First-principles data

Compound, Space group, Case, Functional, Result, measured
MgAgP, F-43m, "(110) facet, 8.6 Å film", r2SCAN, electron affinity χ 3.73 eV, -
MnAlSi, P4/nmm, "(001) facet, 11.4 Å film", PBEsol, surface energy γ 1.79 J m⁻², -
W2GaSi3, P4mm, -, LDA, electronic DOS in a window of about ±0.4 eV centered on the Fermi energy 0.323 states/eV per atom, -
Sn3O4, P21/c, "substitutional Cd on the Sn site (CdSn) (6-fold site), 1 in 12", r2SCAN, calculated max. energy gap near E_F 1.480 eV; calculated HOMO-LUMO gap 0.000 eV, "Sn3O4 (P21/c): band gap = 2.46 eV (powder, nanostructure, UV-vis diffuse reflectance)"